Computed values

| Crystal | Symmetry | Case | observed | Theory | Remark | Calculated least direct gap [eV] |
|---|---|---|---|---|---|---|
| Cs₂ZnGe₃S₈ | #14 | - | - | AM05 | - | 2.21 |
| Rb₂CuVS₄ | #70 | on the r2SCAN+rVV10 structure | - | G0W0 from r²SCAN, plus r²SCAN's shift by spin-orbit coupling | - | 2.75 |
| Na2In2SiS6 | Cc | on the r2SCAN structure | band gap 3.27 eV (monoclinic) | CAM-B3LYP | - | 6.20 |
| orthorhombic praseodymium scandate | - | - | band gap 4.74 eV | r²SCANh | 4f levels left out | 5.83 |
| Cs₂CuNbSe₄ | #70 | - | - | HSE06+D3 | - | 2.95 |
| CaZn₂N₂ | #164 | - | band gap 1.9 eV (crystalline CaZn2N2, powder, 300 K, optical absorption) | r²SCAN0 | - | 2.89 |
| lithium perchlorate (LiClO₄) | #62 | - | - | revPBE+D3 | - | 6.03 |
| Tl₄Ta₂S₁₁ | #2 | on the r2SCAN+rVV10 structure | - | an optimally tuned hybrid with spin-orbit coupling | - | 2.38 |
| aluminum arsenide (AlAs) | - | on the r2SCAN structure | smallest direct gap 2.9 eV (zinc blende, photoresponse of surface barrier contact) | mTASK | - | 4.09 |
| tetrahydroxydiboron (H₄B₂O₄) | #14 | - | - | SCAN | - | 5.18 |
| Ba₂YGaTe₅ | #36 | on the r2SCAN+rVV10 structure | band gap 1.08 eV (powder, diffuse reflectance) | LC-ωPBE | - | 5.22 |
| antifluorite beryllium carbide | - | - | - | r²SCAN0 | - | 6.16 |
| tantalum pentachloride (TaCl₅) | #12 | - | - | optB88-vdW | - | 2.65 |
| pyrite-type MnSe2 | Pa-3 | - | - | B3LYP | - | 2.37 |
| beta-strontium cyanamide | - | - | - | r²SCAN+rVV10 | - | 4.42 |
| barium zinc oxysulfide (BaZnOS) | #63 | on the r2SCAN structure | - | LC-ωPBE | - | 8.81 |
| K₄Ge(P₂S₆)₂ | #15 | on the r2SCAN+rVV10 structure | - | G0W0 from PBE | - | 3.78 |
| orthorhombic samarium chromite | - | - | - | r²SCAN0 | 4f levels left out | 6.06 |
| Ba3InS4Cl | I4/mcm | on the r2SCAN+rVV10 structure | - | B3LYP | - | 4.39 |
| Cs₂Hg₃I₈ | #8 | on the r2SCAN+rVV10 structure | - | G0W0 from r²SCAN | - | 3.36 |
| indium vanadate (InVO₄) | #63 | - | - | r²SCANh | - | 4.55 |
| OsSe2 | Pa-3 | - | - | r²SCAN0 | - | 1.76 |
| lithium tungstate (Li₂WO₄) | #148 | - | - | HSEsol | - | 6.94 |
| B4C | Cm | - | B4C (R-3m): band gap 2.09 eV (boron carbide, exact stoichiometry not stated; later revised value) | HSE06+D3 | - | 4.12 |
| KTiO(AsO4) | Pna21 | - | optical gap 3.29 eV (along a, polarized transmission) | revPBE+D3 | - | 3.14 |
| K₂Au₂SnS₄ | #2 | on the r2SCAN+rVV10 structure | - | B3LYP | - | 3.22 |
| CsNO3 | P31 | - | - | r²SCANh | - | 5.12 |
| pseudobrookite-type magnesium dititanate | - | - | band gap 3.4 eV (pseudobrookite) | HSE06 | - | 4.59 |
| GdCd₄O(BO₃)₃ | #8 | on the r2SCAN structure | - | HISS | - | 4.70 |
| ilmenite FeTiO3 | R-3 | - | - | HSEsol | - | 2.17 |
| orthorhombic arsenic pentoxide | - | - | - | vdW-DF-cx | - | 1.92 |
| beta-ruthenium tetraphosphide | #2 | on the r2SCAN structure | band gap 0.64 eV (h, triclinic, powder, 400 to 550 K, thermal gap, twice the resistivity activation energy, resistivity vs temperature) | G0W0 from r²SCAN | - | 1.83 |